DFT results

With hybrid DFT (HSE06), we obtain for TiZnMg₂ [#123] a mean atomic volume of 18.0 Å^3/atom.
Calculations on 1T-PtSe₂ [#164] with rev-vdW-DF2 yield a mean atomic volume of 20.6 Å^3/atom. Measurements on PtSe2 (P-3m1) find a volume of 20.18 Å³/atom (diffraction).
With DFT (PBEsol), we obtain for Na₄SiGeO₆ [#8] (1/1 SL) a mean atomic volume of 13.3 Å^3/atom.
With hybrid DFT (HSE06), we obtain for ZrNb₂N [#129] a mean atomic volume of 15.2 Å^3/atom.
Calculations on Ca₂HfTiSb₄ [#11] (2/2 SL) with DFT (PBEsol) yield a mean atomic volume of 26.1 Å^3/atom.
With DFT (r2SCAN), we obtain for Zn2SeS [P4/nmm] (2 + 2 superlattice) a mean atomic volume of 17.6 Å^3/atom.
With PET-OMAD-S (machine-learned potential), we obtain for AlSe [#139] a mean atomic volume of 19.6 Å^3/atom.
With PET-OMat-S (machine-learned potential), we obtain for SnGeSi₂C₂ [#119] (1/1 SL) a mean atomic volume of 16.2 Å^3/atom.